Simulation summary

* MoN (space group P63/mmc, no. 194), (11-20)-oriented surface, 4.3-Å-thick slab: DFT-PBEsol (remark: doubtful: it includes the strain energy of another functional's geometry) surface energy σ 2.79 J/m^2
* Cs4PBr (space group R-3m, no. 166), neutral vacancy on the Br sublattice, relative to the pure elements, supercell of 24 atoms: DFT-PBE E_f 3.84 eV
* BaAl2Si2O8 (space group P-3, no. 147), Ge replacing Si, on 1 of 6 sublattice sites: PBE+D3(BJ) calculated maximum gap around the Fermi energy 4.809 eV, calculated ε(lowest unoccupied) − ε(highest occupied) 4.809 eV
* CuPt-ordered Ga2PAs (space group R3m), (11-20) surface, 4.0 Å film: WC ionization energy 5.43 eV
* NiAg3 (space group Pm-3m, no. 221): DFT-PBEsol (remark: doubtful) density of states within about 0.4 eV of the Fermi energy 0.621 states/eV per atom
* Nb2AsP (space group Pc), (010) surface, 4.8 Å film: DFT-PBEsol surface energy σ 1.97 J/m^2
* Li4ClF3 (space group Pm-3m): DFT-r2SCAN ω_max(Γ) of the simulation cell 637.4 cm^-1
* ordered Ta0.25Nb0.75N (space group Imm2, no. 44), (100)-oriented surface, 7.4-Å-thick slab: DFT-PBEsol average distance from each atom to its closest neighbor 2.090 angstrom, distance between the top and bottom atomic planes of the slab 5.872 angstrom, shortest nearest-neighbor distance 1.991 angstrom
* CdHgZnTe3 (space group P3m1), (11-20) surface, 4.5 Å film: HSEsol calculated band gap 2.54 eV
* NaLaOSe (space group R3m), neutral Na vacancy, 28-atom cell, from the pure elements: DFT-PBE E_f 2.22 eV
* In3Al3P2Sb4 (space group P3m1), neutral Al-on-In antisite (site 1 of 3), 36-atom cell, from the pure elements: PBEsol+D3(BJ) E_f -0.21 eV
* ordered Hf1.75Ti0.25CN (space group Pmm2, no. 25), W replacing Hf (site 5 of 5), on 1 of 14 sublattice sites: DFT-PBE substitution energy 3.45 eV
* NiO (space group P42/mmc, no. 131), (101)-oriented surface, 7.3-Å-thick slab: PBEsol+U electron affinity 4.91 eV [measured: NiO (Fm-3m): electron affinity = 1.8 eV]
* ordered MoSSe0.5Te0.5 (space group P3m1, no. 156), As replacing Se, on 1 of 4 sublattice sites: PET-OMat-S+D3(BJ) (machine-learned potential) substitution energy 1.18 eV
* Zn2Mn3O8 (space group P63mc, no. 186), Al replacing Zn (4-fold site), on 1 of 4 sublattice sites: DFT-PBE a 5.759 angstrom, c 9.342 angstrom, average distance from the dopant site to its 4 nearest neighbors 1.817 angstrom, per-atom volume change ΔV/V0 -2.098 %
* ScBi2AlO6 (space group R-3, no. 148): DFT-PBEsol calculated maximum gap around the Fermi energy 2.623 eV, calculated ε(lowest unoccupied) − ε(highest occupied) 2.623 eV
* KAlTe2 (space group I4/mcm, no. 140), (101)-oriented surface, 5.3-Å-thick slab: PBE+D3 (remark: doubtful: it includes the strain energy of another functional's geometry) surface energy σ 0.25 J/m^2
* Li18SbAs5 (space group P-62m, no. 189): DFT-PBEsol density 2.596 g cm⁻³, average distance from each atom to its closest neighbor 2.559 angstrom, a 7.637 angstrom, c 7.868 angstrom, avg. distance from Sb to its 11 NNs 2.789 angstrom, avg. distance from As to its 11 NNs 2.721 angstrom
* WMoS2Se2 (space group P3m1), Ti substituting for Mo, 1 in 4: PBE+D3(BJ) calculated maximum gap around the Fermi energy 0.407 eV, calculated ε(lowest unoccupied) − ε(highest occupied) 0.000 eV [measured: WMoS2Se2 (alloy, P63/mmc): optical gap = 1.74 eV (nanostructure, UV-Vis absorbance)]
* ordered Sc0.8In0.2N (space group R-3m, no. 166), Si replacing N (site 1 of 3), Si doping level: 20%: DFT-PBE calculated ε(lowest unoccupied) − ε(highest occupied) 0.000 eV
* HfC, (001) film, about 12 Å thick, with Zr for the outermost Hf: DFT-PBE E_vac − EF 3.93 eV
* ordered GaP0.5Sb0.5 (space group R3m, no. 160), Cd replacing Ga (next to 1 P and 3 Sb), Cd doping level: 12.5%: LAK density of states within about 0.4 eV of the Fermi energy 0.139 states/eV per atom
* TaNi3 (space group Pmmn, no. 59): DFT-r2SCAN a 4.211 angstrom, cell parameter along the b axis 5.064 angstrom, c 4.508 angstrom, density 12.33 g cm⁻³, average distance from each atom to its closest neighbor 2.505 angstrom, shortest nearest-neighbor distance 2.495 angstrom [measured: a = 4.25, b = 5.114, c = 4.542 Å (diffraction, on the paper's own axes)]
* MoSiC2 (space group P63mc, no. 186): DFT-PBEsol lowest zone-centre optic mode frequency (negative when imaginary) 75.73 cm^-1
* Ba3Zr2O7 (space group I4/mmm), As substituting for O (site 2 of 3), 14.3% As: DFT-PBEsol calculated maximum gap around the Fermi energy 1.035 eV, calculated ε(lowest unoccupied) − ε(highest occupied) 0.000 eV
* B2AsSb (space group R3m), (11-20) surface, 3.5 Å film: DFT-HSE06 calculated band gap 1.85 eV
* ordered Zr0.5Ti0.5S2 (space group P-3m1, no. 164), neutral S self-interstitial, 24-atom supercell: r2SCAN+D3(BJ) (remark: doubtful) total magnetization of the cell 0.250 μB, largest local magnetic moment (spin contribution) 0.044 μB
* ZnSnO3 (space group P-1), Al substituting for Sn, 1 in 6: DFT-PBE a 3.227 angstrom, cell parameter along the b axis 6.069 angstrom, c 6.727 angstrom, average distance from the dopant site to its 6 nearest neighbors 1.989 angstrom, per-atom volume change ΔV/V0 -2.876 %
* TiSnSe4 (space group P3m1, no. 156), neutral vacancy on the Sn sublattice, 24-atom supercell: PBE+D3(BJ) average outward relaxation of the first-neighbor shell around the defect -0.218 angstrom, maximum host-atom displacement 1.247 angstrom
* In2BSbAs2 (space group Cm): HSEsol calculated maximum gap around the Fermi energy 0.869 eV, calculated ε(lowest unoccupied) − ε(highest occupied) 0.869 eV
* Fe (space group Fm-3m, no. 225), (001)-oriented surface, 3.4-Å-thick slab: DFT-PBEsol (remark: doubtful) density of states within about 0.2 eV of the Fermi energy 2.514 states/eV per atom
* Rb2BrI (space group P4/mmm), (110) surface, 17.7 Å film: PBE+D4 (remark: doubtful: it includes the strain energy of another functional's geometry) surface energy σ 0.12 J/m^2